DFT results

SnCd₃Pb₂S₆ (space group #156) by MS-PBEl → mean atomic volume 23.3 Å^3/atom
Cu₂Ni₄Co (space group #12) by PET-OMat-S (machine-learned potential) → mean atomic volume 11.0 Å^3/atom
Ba2ZrGeO6 (space group P4/mmm), P4/mmm order with 33% unlike pairs by r²SCAN → mean atomic volume 13.5 Å^3/atom
InVNbC (space group #164) by SevenNet-l3i5 (machine-learned potential) → mean atomic volume 14.9 Å^3/atom
WTa₆ (space group #12), +1.5% biaxial strain in the (010) plane by r²SCAN → mean atomic volume 18.0 Å^3/atom
Li3VO4 (space group I-43m) by GGA-PBEsol → mean atomic volume 8.3 Å^3/atom [observed: Li3VO4 (Pmn21): volume 10.65 Å³/atom (diffraction)]
MgBeSi2As4 (space group I-4), -1% biaxial strain in the (001) plane by LAK → mean atomic volume 21.5 Å^3/atom
V₂MoBaO₈ (space group #164) by GGA-PBEsol → mean atomic volume 15.6 Å^3/atom
HfSe (space group #194) by MACE-MPA-0 (machine-learned potential) → mean atomic volume 19.4 Å^3/atom
CS₁₄ (space group #166), +3% biaxial strain in the (0001) plane by PET-OMAD-S+D3(BJ) (machine-learned potential) → mean atomic volume 23.5 Å^3/atom [observed: unstrained CS14 (R-3m): volume 25.30 Å³/atom (diffraction)]
AuSbO2 (space group R-3m), -3% biaxial strain in the (0001) plane by AM05 → mean atomic volume 17.0 Å^3/atom
Ta₂VScO₈ (space group #3) by GGA-PBEsol → mean atomic volume 11.2 Å^3/atom
Ba2Ag2HfS5 (space group C2/m) by PET-MAD-S 1.6 (machine-learned potential) → mean atomic volume 24.0 Å^3/atom
CoPd (space group R-3m), at 10 GPa by GGA-PBEsol → mean atomic volume 12.2 Å^3/atom
CdPb₆STe₆ (space group #160) by PET-OMAD-S (machine-learned potential) → mean atomic volume 31.3 Å^3/atom
ZrPt2Si2 (space group I4/mmm) by GGA-PBEsol → mean atomic volume 15.8 Å^3/atom
ordered HgSn₀.₅Si₀.₅As₂ (space group #40) by PET-OMAD-S (machine-learned potential) → mean atomic volume 26.4 Å^3/atom
Al₃GaInY₂Sb₇ (space group #8) by PET-OMat-S+D3(BJ) (machine-learned potential) → mean atomic volume 29.1 Å^3/atom
Pt5Cu3 (space group P4/mmm) by HSEsol → mean atomic volume 13.6 Å^3/atom
CTe2 (space group Ibam) by LDA → mean atomic volume 28.4 Å^3/atom
NiGe (space group C2/m) by HISS → mean atomic volume 12.9 Å^3/atom [observed: NiGe (Pnma): volume 13.40 Å³/atom (diffraction)]
Fe₂USi₂ (space group #139) by PET-OMat-S (machine-learned potential) → mean atomic volume 14.4 Å^3/atom
ordered Ta₀.₇₅Nb₀.₂₅Al₃ (space group #229) by SevenNet-0 (machine-learned potential) → mean atomic volume 16.0 Å^3/atom
Ni₂CoSi₃ (space group #123) by GGA-PBEsol → mean atomic volume 10.8 Å^3/atom
InSe (space group #139), -3% biaxial strain in the (110) plane by GGA-PBEsol → mean atomic volume 23.2 Å^3/atom
h-Al₂Ti, +1.5% biaxial strain in the (100) plane by PET-OMat-S (machine-learned potential) → mean atomic volume 16.2 Å^3/atom [observed: unstrained Al2Ti (Cmmm): volume 16.09 Å³/atom (diffraction)]
Fe6CAs2 (space group P-31m), at 10 GPa by HSE (remark: doubtful: it relaxed to a cell whose proportions differ from the given one's by over 8%) → mean atomic volume 12.9 Å^3/atom
Zn2Al3GaTe8 (space group C2) by GGA-PBEsol → mean atomic volume 29.8 Å^3/atom
RhRuP (space group #216) by LDA → mean atomic volume 13.5 Å^3/atom
SbSe (space group Imm2), -4.5% biaxial strain in the (010) plane by r²SCAN+D3(BJ) → mean atomic volume 26.9 Å^3/atom
ZrSeTe (space group #24) by r²SCAN → mean atomic volume 38.1 Å^3/atom
Zn₃Mg₃S₂Se₄ (space group #156), at 2 GPa by GGA-PBEsol → mean atomic volume 22.3 Å^3/atom